Calculated properties

Task: estimate the DFT (LDA) result for ordered In0.6Ga0.4Sb (R3m) (-3% biaxial strain in the (0001) plane).
Answer: volume 30.1 A^3/atom

Q: What does PET-OMAD-S (machine-learned potential) give for theta-Al2O3 (C2/m)?
A: The volume is 9.4 A^3/atom.
As measured, it has a volume of 9.37 Å³/atom (diffraction).

Q: What does DFT-PBEsol give for BaCdOSe (Cmcm)?
A: The volume is 22.7 A^3/atom.

Q: What does WC give for ZrGeSi2O8 (P2/m) (remark: doubtful: it includes the strain energy of another functional's geometry)?
A: The formation enthalpy is -2.54 eV per atom.

Q: What does optB88-vdW give for MoReS3Se (P3m1) (-3% biaxial strain in the (0001) plane, other dimensions held)?
A: The D(E) averaged from about 0.2 eV below to about 0.2 eV above EF is 0.271 states/eV per atom.

Task: estimate the DFT (LDA) result for HgCoO2 (R3m) (remark: not the ground state; doubtful: it includes the strain energy of another functional's geometry).
Answer: formation enthalpy -0.62 eV per atom

Q: What does PET-OMat-S (machine-learned potential) give for KNb4O5F (P4/mmm) (+5.4% shear strain between [100] and [001])?
A: The strain energy Es is 6.884 meV/atom and the shear stress component is 2.966 GPa.

Task: estimate the DFT-PBE result for KSn2Cl5 (I4/mcm).
Answer: harmonic average of the effective mass of holes over crystal directions 1.691 mₑ